First-principles data

Ni2NbSn in Fm-3m; HSE06, corrected for spin-orbit coupling; energy of formation: -0.28 eV/atom
LBO (lithium triborate); BLYP; energy of formation: -2.54 eV/atom; vs measured: formation enthalpy -1113.7 kcal/mol for Li2B6O10 (polycrystal, 298 K, solution calorimetry)
Ce3Ga3Ge2O10S3 in P-62c; GGA-PBE; energy of formation: -2.07 eV/atom
Zr2InC MAX phase; DFT-LDA; energy of formation: -0.79 eV/atom
Pt2Al3 in P-3m1; GGA-PBE; energy of formation: -0.99 eV/atom; vs measured: formation enthalpy -475 kJ/mol (quoted from the de Boer and Pretorius compilations)
potassium tetraborate in P-1; B3LYP; energy of formation: -2.60 eV/atom; vs measured: K2B4O7 (phase not stated): formation enthalpy -2.658 eV/atom (polycrystal, 298 K, solution calorimetry)
antifluorite lithium sulphide in Fm-3m; BLYP; energy of formation: -1.50 eV/atom; vs measured: formation enthalpy -106.9 kcal/mol (298 K)
RbSn2Br5 in I4/mcm; LAK; energy of formation: -1.16 eV/atom
GaNb4S8 in F-43m; SCAN; energy of formation: -1.18 eV/atom
EuIn2As2 in P63/mmc; DFT-LDA; energy of formation: -0.64 eV/atom
praseodymium hexaboride in Pm-3m; MS2; energy of formation: -0.49 eV/atom
FeB-type titanium monoboride; revPBE+D3; energy of formation: -0.94 eV/atom; vs measured: formation enthalpy -160.25 kJ/mol, or -0.83042 eV/atom (single crystal, 298.15 K, reduced from 2340 K using estimated entropy and heat capacity; uncertainty 38 kJ/mol, Knudsen effusion mass spectrometry)
sodium sulphite in P-3; HSE06 hybrid DFT; energy of formation: -1.71 eV/atom; vs measured: formation enthalpy -1.902 eV/atom (298 K)
thallium gallium telluride in I4/mcm; r²SCAN+D3; energy of formation: -0.45 eV/atom
bixbyite scandium(III) oxide; r2SCAN meta-GGA; energy of formation: -3.87 eV/atom; vs measured: formation enthalpy -1908 kJ/mol, or -3.955 eV/atom (cubic, 298 K)
Cr3Si-type Mo3Al; BEEF-vdW, with its ensemble's spread; energy of formation: -0.24 eV/atom
Lu5Sn3 in P63/mcm; r²SCAN+rVV10; energy of formation: -0.78 eV/atom
ZrSnS3 in Pnma; r²SCAN+rVV10; energy of formation: -1.30 eV/atom
BaAl4Se7 in Pc; DFT-LDA; energy of formation: -1.09 eV/atom
double perovskite Ba2MgWO6 in Fm-3m; r²SCAN+D3; energy of formation: -3.06 eV/atom
EuMg2Sb2 in P-3m1; PBE+D3; energy of formation: -0.74 eV/atom
RbAg2SbS4 in P3221; LAK; energy of formation: -0.58 eV/atom
diantimony pentoxide in C2/c; r²SCAN+rVV10; energy of formation: -1.49 eV/atom; vs measured: formation enthalpy -971.9 kJ/mol (298 K)
PtHg in P4/mmm; revTPSS; energy of formation: -0.07 eV/atom
Na3MoO4Cl in P4/nmm; r²SCAN+rVV10; energy of formation: -2.23 eV/atom
thallium lead iodide in Cmcm; r²SCAN+rVV10; energy of formation: -0.73 eV/atom
osmium dioxide in P42/mnm; HSE06, corrected for spin-orbit coupling; energy of formation: -0.94 eV/atom; vs measured: formation enthalpy -70.4 kcal/mol (298 K)
Zr3Al in Pm-3m; OFR2; energy of formation: -0.30 eV/atom
monoclinic thallium gallium diselenide; revTPSS; energy of formation: -0.57 eV/atom
orthorhombic lithium gallium sulfide; optB86b-vdW; energy of formation: -1.08 eV/atom
mercury(I) fluoride in I4/mmm; r²SCAN-L; energy of formation: -1.28 eV/atom; vs measured: formation enthalpy -485.3 kJ/mol for Hg2F2 (tetragonal, 298 K)
LiZnN in F-43m; GGA-PBEsol; energy of formation: -0.34 eV/atom; vs measured: formation enthalpy -137 kJ/mol, or -0.475 eV/atom (powder, high-temperature oxide melt drop solution calorimetry)